{"compound": "Ag2GeS3", "space_group": "No. 36", "expt.": "a = 11.79, b = 7.075, c = 6.342 Å (powder XRD refinement, on the paper's own axes)", "method": "DFT (PBE)", "a-axis length [angstrom]": 11.970, "unit-cell parameter b [angstrom]": 7.046, "unit-cell parameter c [angstrom]": 6.542}
{"compound": "SnGeS3", "space_group": "P21/c", "expt.": "b = 10.22, c = 6.873 Å (on the paper's own axes)", "method": "optB86b-vdW", "a-axis length [angstrom]": 7.238, "unit-cell parameter b [angstrom]": 10.091, "unit-cell parameter c [angstrom]": 6.892, "β angle [deg]": 105.11}
{"compound": "Y2C electride", "space_group": "R-3m", "expt.": "a = 3.617, c = 17.96 Å (anti-CdCl2 type)", "method": "SCAN", "a-axis length [angstrom]": 3.614, "unit-cell parameter c [angstrom]": 18.365}
{"compound": "half-Heusler SnPtHf", "expt.": "a = 6.31 Å (diffraction)", "method": "AM05", "a-axis length [angstrom]": 6.299}
{"compound": "pyrite-type MnSe2", "space_group": "Pa-3", "expt.": "a = 6.43 Å (cubic)", "method": "r2SCAN+D3", "remark": "D3 may have made this false", "a-axis length [angstrom]": 6.355}
{"compound": "Ni", "space_group": "No. 225", "expt.": "a = 3.524 Å (fcc)", "method": "HSEsol", "a-axis length [angstrom]": 3.461}
{"compound": "Bi6Cu3S10I", "space_group": "Pnma", "expt.": "a = 17.476, b = 4.008, c = 27.391 Å (296 K, diffraction, on the paper's own axes)", "method": "DFT (PBEsol)", "a-axis length [angstrom]": 17.253, "unit-cell parameter b [angstrom]": 3.960, "unit-cell parameter c [angstrom]": 27.078}
{"compound": "tetragonal Nb5Ge3", "expt.": "a = 10.146, c = 5.136 Å (W5Si3 type)", "method": "optB88-vdW", "a-axis length [angstrom]": 10.216, "unit-cell parameter c [angstrom]": 5.161}
{"compound": "alpha-Fe2O3", "space_group": "R-3c", "expt.": "a = 5.038, c = 13.78 Å (α (hematite), powder, X-ray diffraction)", "method": "DFT (r2SCAN)", "a-axis length [angstrom]": 5.004, "unit-cell parameter c [angstrom]": 13.752}
{"compound": "brownmillerite Co2Sr2O5", "space_group": "No. 46", "expt.": "a = 15.778, b = 5.574, c = 5.47 Å (diffraction, on the paper's own axes)", "method": "RPBE", "a-axis length [angstrom]": 16.536, "unit-cell parameter b [angstrom]": 5.535, "unit-cell parameter c [angstrom]": 5.449}
{"compound": "rhombohedral Sb2Te3", "space_group": "R-3m", "expt.": "a = 4.26 Å", "method": "BEEF-vdW", "a-axis length [angstrom]": 4.365, "unit-cell parameter c [angstrom]": 32.765}
{"compound": "Al20Ti2La", "space_group": "No. 227", "expt.": "a = 14.771 Å (298 K, diffraction)", "method": "r2SCAN+D3", "a-axis length [angstrom]": 14.567}
{"compound": "YCd4O10B3", "space_group": "No. 8", "method": "r2SCANh", "a-axis length [angstrom]": 7.906, "unit-cell parameter b [angstrom]": 15.698, "unit-cell parameter c [angstrom]": 3.483, "β angle [deg]": 100.02}
{"compound": "1:2 ordered perovskite Ta2MgBa3O9", "expt.": "a = 5.774, c = 7.095 Å (perovskite, ceramic)", "method": "rev-vdW-DF2", "a-axis length [angstrom]": 5.785, "unit-cell parameter c [angstrom]": 7.109}
{"compound": "galena (PbS)", "space_group": "No. 225", "expt.": "a = 5.94 Å (300 K)", "method": "vdW-DF2", "a-axis length [angstrom]": 6.178}
{"compound": "cubic SiAs2", "expt.": "a = 6.023 Å (diffraction)", "method": "optB88-vdW", "a-axis length [angstrom]": 6.127}
{"compound": "baddeleyite (ZrO2)", "expt.": "a = 5.147, b = 5.205, c = 5.319 Å (powder XRD, on the paper's own axes)", "method": "DFT (LDA)", "a-axis length [angstrom]": 5.085, "unit-cell parameter b [angstrom]": 5.181, "unit-cell parameter c [angstrom]": 5.240, "β angle [deg]": 99.51}
{"compound": "FeNbSb", "space_group": "No. 216", "expt.": "a = 5.949 Å (polycrystal, 95.1% dense, X-ray diffraction)", "method": "BLYP", "a-axis length [angstrom]": 6.048}
{"compound": "gamma-CuTi-type AgTi", "expt.": "a = 2.903 Å", "method": "vdW-DF2", "a-axis length [angstrom]": 2.985, "unit-cell parameter c [angstrom]": 8.490}
{"compound": "monoclinic YK3F6", "expt.": "a = 6.338, b = 6.543 Å (single crystal, single-crystal X-ray diffraction, on the paper's own axes)", "method": "PBE0", "a-axis length [angstrom]": 6.347, "unit-cell parameter b [angstrom]": 6.589, "unit-cell parameter c [angstrom]": 10.999, "β angle [deg]": 124.34}
{"compound": "BaY2ZnO5", "space_group": "Pnma", "expt.": "a = 7.07, b = 12.337, c = 5.709 Å (orthorhombic green phase (BaY2CuO5 type), (Pbnm setting, x-ray powder Rietveld refinement, on the paper's own axes)", "method": "PBE0", "a-axis length [angstrom]": 12.306, "unit-cell parameter b [angstrom]": 5.696, "unit-cell parameter c [angstrom]": 7.076}
{"compound": "AlScO3 perovskite", "expt.": "a = 5.232, b = 7.204, c = 4.937 Å (diffraction, on the paper's own axes)", "method": "SCAN", "a-axis length [angstrom]": 5.215, "unit-cell parameter b [angstrom]": 7.191, "unit-cell parameter c [angstrom]": 4.919}
{"compound": "perovskite MnNaF3", "expt.": "a = 5.747, b = 8.004, c = 5.548 Å (diffraction, on the paper's own axes)", "method": "RPBE", "a-axis length [angstrom]": 5.920, "unit-cell parameter b [angstrom]": 8.286, "unit-cell parameter c [angstrom]": 5.720}
{"compound": "rhombohedral BiI3", "expt.": "a = 7.498 Å (BiI3 type)", "method": "vdW-DF3-opt2", "a-axis length [angstrom]": 7.530, "unit-cell parameter c [angstrom]": 20.615}
{"compound": "NiCr2O4", "space_group": "Fd-3m", "expt.": "a = 8.32 Å (H1_1 (spinel type), diffraction)", "method": "DFT (PBEsol)", "a-axis length [angstrom]": 8.188}
{"compound": "α-quartz GeO2", "space_group": "No. 152", "expt.": "a = 4.99, c = 5.65 Å (α, quartz type (C8))", "method": "LAK", "a-axis length [angstrom]": 5.023, "unit-cell parameter c [angstrom]": 5.696}
{"compound": "half-Heusler MnPtSn", "space_group": "F-43m", "expt.": "a = 6.25 Å (cubic half-Heusler, 300 K, powder XRD)", "method": "PBE+D3", "a-axis length [angstrom]": 6.148}
{"compound": "Cs2KMnF6", "space_group": "Fm-3m", "expt.": "a = 9.067 Å (single crystal, single-crystal X-ray diffraction)", "method": "AM05", "a-axis length [angstrom]": 9.103}
{"compound": "SmRh2", "space_group": "Fd-3m", "expt.": "a = 7.54 Å (diffraction)", "method": "r2SCAN0", "a-axis length [angstrom]": 7.500}
{"compound": "CoP2", "space_group": "P21/c", "expt.": "a = 5.55, b = 5.54, c = 5.61 Å (powder, on the paper's own axes)", "method": "BLYP", "a-axis length [angstrom]": 5.661, "unit-cell parameter b [angstrom]": 5.650, "unit-cell parameter c [angstrom]": 5.718, "β angle [deg]": 113.58}
{"compound": "LiClO4", "space_group": "Pnma", "expt.": "a = 8.645, b = 6.851, c = 4.825 Å (173 K, diffraction, on the paper's own axes)", "method": "DFT (r2SCAN)", "a-axis length [angstrom]": 8.663, "unit-cell parameter b [angstrom]": 6.789, "unit-cell parameter c [angstrom]": 4.835}
{"compound": "ReB4", "space_group": "No. 194", "expt.": "a = 2.93, c = 10.815 Å (hexagonal, puckered boron layers linked by B2 dumbbells, 300 K, synchrotron powder XRD)", "method": "HSEsol", "a-axis length [angstrom]": 2.901, "unit-cell parameter c [angstrom]": 10.740}